Calculated properties

According to GGA-PBEsol, NiRu2 [No. 12] (-1.5% biaxial strain parallel to (001)) has a volume per atom of 12.3 Å3/atom.
At the SevenNet-l3i5 (machine-learned potential) level, NbTiC2 [No. 123] (+3% biaxial strain parallel to (001)) shows a volume per atom of 11.5 Å3/atom.
At the GGA-PBEsol level, NbTaLi2O6 [No. 12] (+1.2% uniaxial strain parallel to [100]) shows a volume per atom of 12.0 Å3/atom.
At the GFN1-xTB (tight binding) level, Ga3InO6 [No. 146] (+2.4% uniaxial strain parallel to [0001]) shows a volume per atom of 11.2 Å3/atom.
According to SCAN, SiSn [No. 51] (-2.4% biaxial strain parallel to (001)) has a volume per atom of 25.9 Å3/atom.
According to PET-OMAD-S+D3(BJ) (machine-learned potential), CsRbSnI6 [F-43m] (+2.25% uniaxial strain along [111]) has a volume per atom of 39.3 Å3/atom.
At the GGA-PBEsol level, Sr5Si3 [No. 140] (+1% biaxial strain parallel to (001)) shows a volume per atom of 31.4 Å3/atom. In the lab, unstrained Sr5Si3 (I4/mcm) shows a volume of 32.17 Å³/atom (298 K, diffraction).
At the MACE-MPA-0 (machine-learned potential) level, Cu4MgO5 [No. 82] shows a volume per atom of 11.8 Å3/atom.
According to GGA-PBEsol, InBN2 [No. 156] has a volume per atom of 10.3 Å3/atom.
At the PET-OMAD-S (machine-learned potential) level, Se [Pm-3m] shows a volume per atom of 21.6 Å3/atom. Experiment gives Se (P21/c) a volume of 28.47 Å³/atom (173 K, diffraction).
According to PET-OMat-S (machine-learned potential), Sn5Si6 [No. 15] (under 6 GPa) has a volume per atom of 20.5 Å3/atom.
According to GGA-PBEsol, GaInPAs [No. 156] (-1.2% biaxial strain parallel to (0001)) has a volume per atom of 23.6 Å3/atom.
According to PW91, ZnAl [R-3m] (remark: doubtful: it relaxed to a cell whose proportions differ from the given one's by over 8%) has a volume per atom of 15.9 Å3/atom.
At the SevenNet-l3i5 (machine-learned potential) level, ZrCrN2 [P-3m1] (remark: not the ground state) shows a volume per atom of 10.7 Å3/atom.
According to r2SCAN+D3(BJ), Sn2S3Se [No. 156] (-3.6% biaxial strain parallel to (0001)) has a volume per atom of 22.6 Å3/atom.
According to PET-MAD-S 1.6 (machine-learned potential), Cd5S3Se2 [R3m] (+3% biaxial strain in the (0001) plane) has a volume per atom of 27.6 Å3/atom.